ZnNiPtTi (I$\bar{4}$m2), neutral Va$_{Zn}$ defect, 32-atom cell
functional: r2SCAN meta-GGA
remark: doubtful: the average over energy may be far from the value at the Fermi level itself, and can even change the other way
density of electronic states g(E) within roughly 0.4 eV on either side of the Fermi level: 0.457 states/eV per atom

Ti3InN (Pm-3m), C substituting for N, 1 in 8
functional: GGA-PBEsol
computed energy separation between the highest filled and lowest empty states: 0.000 eV

D022 niobium trialuminide (I4/mmm)
functional: r2SCAN meta-GGA
lattice parameter a: 3.834 angstrom
unit cell dimension c: 8.579 angstrom
experiment: a = 3.845, c = 8.601 Å (diffraction)

MoCa$_{2}$N$_{3}$ (P$\bar{1}$), (100)-oriented surface, 9.8 Å film
functional: r2SCAN meta-GGA
computed minimum direct energy gap: 1.234 eV

NbCrBa$_{2}$O$_{6}$ (Fm$\bar{3}$m)
functional: PBEsol+DMFT
remark: not the ground state
largest local d moment surviving at long times in the paramagnet: 2.902 μB
largest instantaneous d-shell moment m$_{inst}$: 3.057 μB

layered perovskite NiRb$_{2}$F$_{4}$, Cu$_{Ni}$ defect, 1 in 4
functional: GGA-PBEsol
remark: doubtful
computed largest eigenvalue gap in the neighborhood of the Fermi level: 1.532 eV

barium titanium selenide (P3m1), (11$\bar{2}$0)-oriented surface, 9.0 Å film
functional: PET-OMat-S (machine-learned potential)
γ$_{surf}$: -0.15 J/m^2

K$_{2}$RbH$_{2}$F (I4/mmm), (110)-oriented surface, 11.2 Å film
functional: HSE06 hybrid DFT
valence band maximum below the vacuum level: 4.29 eV

Ba6O5F (C2/m), (010) surface, 11.6 Å film
functional: r2SCAN meta-GGA
mean nearest-neighbor separation: 2.541 angstrom
distance between the top and bottom atomic planes of the slab: 10.26 angstrom
shortest interatomic distance: 2.449 angstrom

kotulskite (palladium monotelluride) (P6$_{3}$/mmc), (10$\bar{1}$0)-oriented surface, 10.8 Å film
functional: r2SCAN meta-GGA
γ$_{surf}$: 0.46 J/m^2

ordered LaP$_{0.8}$As$_{0.2}$ (Immm), (001)-oriented surface, 10.6 Å film
functional: HISS+SOC
remark: doubtful: this k-mesh is coarse for a metal
electron work function: 3.41 eV

SnZr$_{4}$ (Imma), Y$_{Zr}$ defect (11-fold site), 6.25% Y
functional: GGA-PBEsol
density of electronic states g(E) within roughly 0.4 eV on either side of the Fermi level: 1.138 states/eV per atom

Ag$_{2}$Pd$_{4}$La (I4/mmm), neutral Va$_{Ag}$ defect, 28-atom cell
functional: HSE06 hybrid DFT
density of electronic states g(E) within roughly 0.4 eV on either side of the Fermi level: 0.303 states/eV per atom

TaHfC$_{2}$ (R$\bar{3}$m), W$_{Ta}$ defect, 1 in 7
functional: rSCAN
density of electronic states g(E) within roughly 0.4 eV on either side of the Fermi level: 0.268 states/eV per atom

Li$_{2}$HOCl (P4mm)
functional: rVV10
remark: without LO-TO splitting
highest Γ-point phonon frequency: 3628 1/cm

AlCuNi$_{2}$ (R$\bar{3}$m), Si$_{Al}$ defect, 25% Si
functional: r2SCAN meta-GGA
remark: doubtful: the average over energy may be far from the value at the Fermi level itself, and can even change the other way
degree of spin polarisation around E$_{F}$: -41.72 %